Simulation summary

With OFR2, we obtain for B2 PdMn (space group Pm-3m, #221) (remark: not the ground state; doubtful) a mean Fermi velocity of 5.320 10⁵ m/s.
With MACE-MPA-0 (machine-learned potential), we obtain for monoclinic AlGa2BN4 (space group Pm, #6) a lowest optical phonon at the zone centre (negative if imaginary) of -247.6 cm⁻¹.
With r2SCAN, we obtain for rhombohedral Fe3VTa2 (space group R-3m, #166) (under biaxial strain of +4.5% in the (0001) plane, other dimensions fixed) (remark: doubtful) a calculated band gap of 0.0 eV.
With r2SCAN, we obtain for rhombohedral InAgPd2Sc4 (space group R-3m, #166) ((11-20) in-plane biaxial strain of +0.5%) a lattice constant c of 23.68 Å, a density of 6.507 g/cm³, a mean distance to the nearest neighbour of 2.891 Å, a shortest distance from Sc to its first shell of neighbours of 2.864 Å, a longest distance from Sc to its first shell of neighbours of 3.384 Å and a strain normal to the (11-20) plane of -0.525 %.
Calculations on tetragonal Ru5Al4 (space group I4/mmm, #139) with r2SCAN (remark: doubtful) yield a density of states within about 0.2 eV of the Fermi level of 0.694 states/eV per atom.
Calculations on orthorhombic Sb2SeO6 (space group Ccce, #68) with HSE06 yield a calculated band gap of 2.7 eV.
With HSE03, we obtain for trigonal Ag7Cu2 (space group P-31m, #162) (at 3 gigapascals) a calculated band gap of 0.0 eV.
Calculations on yuanjiangite (SnAu) with PET-OMat-S (machine-learned potential) yield a formation energy of -0.2 eV per atom. When it is measured, the formation enthalpy is -30.5 kJ/mol (at 273 K, by metal solution calorimetry).
Calculations on rhombohedral Hg2Cd5Te7 (space group R3m, #160) with r2SCAN yield a hole mass (harmonic mean over directions) of 0.120 m_e.
Calculations on orthorhombic Ga2NP (space group Pmma, #51) with r2SCAN+D3(BJ) (remark: doubtful: the cells may differ in a second way, such as a distortion that only some of them made, so their differences needn't come from the stated change) yield a density of 4.919 g/cm³ and a lattice constant a of 5.462 Å.
Calculations on tetragonal WAu2S4 (space group I-42m, #121) with r2SCAN+rVV10 yield a lowest optical phonon at the zone centre (negative if imaginary) of 34.75 cm⁻¹.
With PBEsol, we obtain for monoclinic Co5Te8 (space group C2/m, #12) a density of 8.287 g/cm³, a mean distance to the nearest neighbour of 2.537 Å, a lattice constant a of 10.52 Å, a lattice constant b of 7.606 Å, a lattice constant c of 8.418 Å and a β of the conventional cell of 128.5 °.
Calculations on monoclinic Ni6Co2MnFe3 (space group Pm, #6) with PBEsol yield a net magnetic moment of 1.5 μB per atom.
Calculations on monoclinic ordered Be2MgSe0.5Te2.5 (space group Cm, #8) with r2SCAN yield a density of 4.425 g/cm³, a mean distance to the nearest neighbour of 2.437 Å, a lattice constant a of 13.73 Å, a lattice constant b of 4.115 Å, a lattice constant c of 11.82 Å and a β of the conventional cell of 115.7 °.
Calculations on Be2Zn2STe3 (space group R3m) with PBEsol yield an elastic Debye temperature of 297.3 K.
Calculations on tetragonal SnPd2Sc2 (space group P4/mbm, #127) with PBEsol yield a formation energy of -0.9 eV per atom.
Calculations on C6H6S6 (space group P21/c) (at 1.5 GPa) with vdW-DF-cx yield a mean electron effective mass of 1.40 electron masses.
Calculations on tetragonal FeHg (space group P4/mmm, #123) with WC (remark: not the ground state) yield a formation energy of 0.5 eV per atom.
Calculations on tetragonal ordered Mg0.5Cd0.5S0.5Te0.25Se0.25 (space group P4/mmm, #123) with PET-MAD-S 1.6 (machine-learned potential) yield an elastic constant C44 of 32.98 GPa, a Poisson's ratio (Hill average) of 0.276, a longitudinal speed of sound in a polycrystal of 4.719 km/s, a transverse speed of sound in a polycrystal of 2.626 km/s and an elastic Debye temperature of 310.1 K.
Calculations on orthorhombic SnZrTe4 (space group Cmc2_1, #36) with B1WC yield a calculated smallest direct gap of 0.956 eV.
Calculations on Ti6RhCu (space group Cmmm) with PET-OMat-S (machine-learned potential) yield a volume of 16 Å³ per atom.
With EV93, we obtain for K2AgAuS2 (space group C2/m) a hole mass (harmonic mean over directions) of 1.157 m_e.
With HSE06, we obtain for orthorhombic SnZrPb2O6 (space group Pmm2, #25) ((001) in-plane biaxial strain of +1%) a calculated band gap of 3.9 eV.
With OFR2, we obtain for In5AlN4P2 (space group P3m1) (+2% uniaxial strain along [11-20]) a density of states within about 0.4 eV of the Fermi level of 0.089 states/eV per atom.
Calculations on monoclinic Mo3VS7Se (space group Cm, #8) with optB88-vdW yield a density of states within about 0.4 eV of the Fermi level of 0.310 states/eV per atom.
With MACE-MPA-0+D3(BJ) (machine-learned potential), we obtain for tetragonal Pb3SnNa4Br12 (space group I4/m, #87) a lowest optical phonon at the zone centre (negative if imaginary) of -78.66 cm⁻¹.
With SevenNet-0 (machine-learned potential), we obtain for Ti2Ta2Nb2C3 (space group C2/m) (+0.75% uniaxial strain along [100]) an energy relative to the unstrained cell of 0.361 meV/atom and a uniaxial stress, positive in tension of 1.104 GPa.
With HSE06+D3(BJ), we obtain for trigonal ordered In0.375Ga0.625Se0.625S0.375 (space group P3m1, #156) ((0001) in-plane biaxial strain of +0.75%) a calculated band gap of 1.5 eV.
With MACE-MPA-0 (machine-learned potential), we obtain for Nb a volume of 18 Å³ per atom. As measured, it has a volume of 18.07 Å³/atom (diffraction).
Calculations on triclinic Ga4AlNP4 (space group P1, #1) ((001) in-plane biaxial strain of -2.4%) with PBEsol yield a calculated band gap of 1.3 eV.
Calculations on MgAg2ZrSe4 (space group I-4) (+3.6% biaxial strain in the (001) plane, other dimensions held) with HSE06 yield a mean distance to the nearest neighbour of 2.626 Å, a shortest distance from Zr to its first shell of neighbours of 2.564 Å and a longest distance from Zr to its first shell of neighbours of 2.564 Å.
With MACE-MPA-0 (machine-learned potential), we obtain for tetragonal Pt7Mo (space group I4/mmm, #139) a shear modulus (Hill average) of 80.76 GPa, a Young's modulus (Hill average) of 219.8 GPa, an elastic constant C11 of 351.0 GPa, an elastic constant C12 of 220.6 GPa, an elastic constant C13 of 219.6 GPa and an elastic constant C33 of 340.6 GPa.